Simulation summary

Crystal & Space group & Method & Result & experiment \\
\hline
Li$_{3}$BiO$_{4}$ & I-43m, No. 217 & HSE & crystallographic density D$_{x}$ 5.994 g/cm³; avg. NN distance r$_{NN}$ 2.003 Å; length of lattice vector a 8.668 Å; mean Bi-site bond distance (CN = 3) 2.005 Å & - \\
BaAu$_{2}$ & P6/mmm, No. 191 & r²SCAN & crystallographic density D$_{x}$ 10.38 g/cm³; avg. NN distance r$_{NN}$ 3.029 Å; length of lattice vector a 4.846 Å; c-axis lattice parameter 4.182 Å; mean Au-site bond distance (CN = 3) 2.798 Å & a = 4.804, c = 4.119 Å \\